With Stillinger-Weber (force field), we obtain for Cd<sub>4</sub>HgS<sub>5</sub> [R3m] (at 8 GPa) a volume of 22.3 Å³ per atom.

With PBEsol, we obtain for Lu<sub>2</sub>ScSn<sub>3</sub>O<sub>6</sub> [C2/m] a volume of 15.8 Å³ per atom.

Calculations on AuSn<sub>2</sub> [Fm-3m] with PET-OMat-S (machine-learned potential) yield a volume of 26.0 Å³ per atom. When AuSn2 (Pbca) is measured, the volume is 23.88 Å³/atom (diffraction).

With MACE-MPA-0 (machine-learned potential), we obtain for Ti<sub>2</sub>Ag [I4/mmm] a volume of 17.2 Å³ per atom.